According to r²SCAN, MgAl$_{2}$O$_{4}$ spinel (+1% uniaxial strain along [110]) has a lowest Γ-point phonon frequency excluding acoustic modes (imaginary reported as negative) of 262.3 cm⁻¹, a ⟨ε$_{∞}$⟩ of 2.906 and an orientationally averaged refractive index in the long-wavelength limit of 1.705. Experiment gives MgAl2O4 (spinel, Fd-3m) a refractive index of 1.727 (at 589 nm, depends strongly on impurities). Experiment gives unstrained MgAl2O4 (Fd-3m) an electronic permittivity of 2.77 (300 K, infrared reflectance).
According to LDA (VWN), cubic CaFeO$_{3}$ [Pm-3m, #221] (on the lattice of BaFeO3) has a magnetization M of 0.7 μ_B/atom.
At the HSE level, Cd5HgSSe5 [R3] shows a volume of 28 A^3/atom.
At the HSE level, monoclinic In$_{5}$P$_{2}$N$_{2}$Sb [Cm, #8] shows a near-Fermi-level density of states (DOS, window half-width ≈ 0.4 eV) of 0.074 states/eV per atom.
At the HSE12 level, SrPbCu2As2 [P-3m1] shows a B$_{0}$ of 64 GPa.
According to r²SCAN, FeB-type TiSi (+1.6% biaxial strain in the (100) plane, other dimensions held) has a mean distance to the closest neighbouring atom of 2.510 angstrom, a shortest bond length from Si to its first coordination sphere of 2.420 angstrom and a distance from silicon to the furthest atom in its first coordination sphere of 2.770 angstrom.
At the GGA-PBEsol level, tetragonal InSbSe$_{2}$ [P4/mmm, #123] (remark: without LO-TO splitting) shows a highest-frequency Γ mode without LO–TO splitting of 140 cm⁻¹.
According to DFT-LDA, Rh [Fm-3m] has a volume of 13 A^3/atom. Experimentally, it has a volume of 13.75 Å³/atom (diffraction).
At the r2SCAN+D4 level, monoclinic Ga$_{2}$S$_{3}$ [Cm, #8] shows an E$_{form}$ of -0.9 eV/atom. In experiments on Ga2S3 (Cc), the formation enthalpy is -516.3 kJ/mol, or -1.07 eV/atom (298 K).
At the r²SCAN level, orthorhombic AlB$_{4}$N$_{5}$ [Imm2, #44] (+2% biaxial strain in the (001) plane) shows a lowest Γ-point phonon frequency excluding acoustic modes (imaginary reported as negative) of 313.5 cm⁻¹, an orientation-averaged phonon thermal conductivity at 300 K of 140.4 W m⁻¹ K⁻¹ and an isotopically pure lattice thermal conductivity κ$_{pure}$ at 300 K, averaged over x, y and z of 158.5 W m⁻¹ K⁻¹.
At the optB88-vdW level, monoclinic NaLi$_{3}$H$_{4}$Se$_{4}$ [C2, #5] shows a reciprocal of the direction-averaged inverse hole effective mass of 0.930 m_0.
At the GGA-PBEsol level, GdLaON [P2/m] shows a density of 8.576 g cm⁻³, a mean distance to the closest neighbouring atom of 2.466 angstrom, a unit-cell parameter a of 6.093 angstrom, a lattice parameter b of 3.537 angstrom, a unit-cell parameter c of 6.195 angstrom and a cell angle beta (conventional cell) of 108.9 deg.
According to HSE06+D3(BJ), SnGe5P6 [Cm] (at 6 GPa) has a volume of 19 A^3/atom.
At the optB88-vdW level, monoclinic In$_{3}$AlPNSb$_{2}$ [Pm, #6] (remark: doubtful: it includes the strain energy of another functional's geometry) shows a ΔE$_{mix}$ vs. Pm In$_{3}$AlP$_{2}$Sb$_{2}$ and Pm In$_{3}$AlN$_{2}$Sb$_{2}$ of 71.48 meV atom⁻¹.
At the PET-OMAD-S (machine-learned potential) level, Ti3Mo3C4N2 [P4mm] shows a lowest Γ-point phonon frequency excluding acoustic modes (imaginary reported as negative) of 90.02 cm⁻¹.
According to rVV10, Zr3SSeTe4 [P3m1] (+2% biaxial strain in the (0001) plane) has a volume of 30 A^3/atom.